Calculated properties

HSE06+D3 predicts that brucite Mg(OH)2 has a maximum phonon frequency at Γ with the non-analytical term correction of 3924 1/cm.
BEEF-vdW gives B20 PtAl (P213) an a-axis length of 4.930 angstrom. In the lab, it shows a = 4.85 Å (cubic).
r2SCAN predicts that OsGe2 (C2/m) has an a-axis length of 9.011 angstrom, a b-axis length of 3.118 angstrom and a lattice parameter c of 7.719 angstrom.
PBEsol predicts that ErPO4 (I41/amd) (remark: the highest of several in any direction) has a longitudinal optical phonon frequency at the Γ point of 1167 1/cm.
MS2 gives rock-salt RbBr an a-axis length of 6.901 angstrom. When it is measured, a = 6.868 Å (NaCl structure, x-ray diffraction).
BEEF-vdW gives orthorhombic Sb2Se3 an atomic volume of 31.0 Å^3/atom. In the lab, it shows a volume of 27.09 Å³/atom (diffraction).
LAK predicts that KV4O10 (Cmcm) has a magnetic moment of 0.07 μ_B/atom.
HSE06+D3 predicts that CdCl2-type NiCl2 (R-3m) (remark: D3 may have made this false) has a low-frequency dielectric constant of 5.3.
RPBE gives Na (Im-3m) a modulus of elasticity in shear (isotropic) of 2.56 GPa, an E_iso of 6.86 GPa, a ν (polycrystalline) of 0.339, an elastic tensor component C11 of 8.0 GPa, an elastic tensor component C12 of 6.7 GPa and an elastic tensor component C13 of 6.7 GPa. Experimentally, it has a shear modulus of 2.53 GPa (bcc, 298 K), a Young's modulus of 6.8 GPa (bcc), a Poisson's ratio of 0.342 (bcc), a C11 of 7 GPa (single crystal, 300 K) and a C12 of 6.3 GPa (single crystal, 298 K).
BEEF-vdW gives spinel Fe2GeO4 an a-axis length of 8.495 angstrom. When Fe2GeO4 (Fd-3m) is measured, a = 8.411 Å (spinel, normal spinel).
MS2 predicts that Tl (P63/mmc) has a bulk modulus K of 38 GPa. As measured, it has a bulk modulus of 35.9 GPa (300 K).
r2SCAN0 predicts that O'3-NaNiO2 (C2/m) has an a-axis length of 5.297 angstrom, a b-axis length of 2.789 angstrom, a lattice parameter c of 5.550 angstrom and a ∠(a, c) of 110.93 °. In experiments on it, a = 5.319, b = 2.845, c = 5.583 Å (Rietveld refinement of powder X-ray and neutron diffraction, on the paper's own axes).
revTPSS predicts that CuSiO3·H2O (R-3) has a ΔEf of -1.47 eV per atom. In the lab, it shows a formation enthalpy of -324.8 kcal/mol for CuSiO3(H2O), or -1.761 eV/atom (dioptase).
r2SCAN+rVV10 predicts that chalcostibite CuSbS2 (Pnma) (remark: the highest of several in any direction) has a longitudinal optical phonon frequency at the Γ point of 348 1/cm.
PBE+U predicts that Ag3VO4 (C2/c) has a ΔEf of -1.23 eV per atom.
LAK gives InCl3 (C2/m) a theoretical E_gap of 4.20 eV.